Eu5Cd2Sb5O (Cmcm): theory against experiment

Volume. Calculations give 27.82 Å³/atom with r²SCAN+rVV10. In the lab it is 29.04 Å³/atom (120 K, diffraction).